Calculated properties

- cubic AlP, at 6 GPa: WC cell volume per atom 19.5 Å³ per atom
- cubic CaTiO3 (space group Pm-3m, No. 221), at 4 GPa: MACE-MPA-0 (machine-learned potential) cell volume per atom 11.5 Å³ per atom [observed: CaTiO3 (Pnma) at ambient pressure: volume 11.18 Å³/atom (diffraction)]
- HfV2TiSi4 (space group R3m, No. 160): r²SCAN cell volume per atom 15.0 Å³ per atom
- cubic PbZrO3 (space group Pm-3m): AM05 cell volume per atom 14.2 Å³ per atom [observed: PbZrO3 (Pbam): volume 14.25 Å³/atom (300 K, diffraction)]